PET-OMAD-S (machine-learned potential) predicts that rock-salt TiB (space group Fm-3m) has a mean atomic volume of 11.3 Å³/atom. Experimentally, TiB (Pnma) has a volume of 10.67 Å³/atom (diffraction). PET-OMAD-S (machine-learned potential) predicts that GaIn3P4 (space group P-4m2) has a mean atomic volume of 24.0 Å³/atom.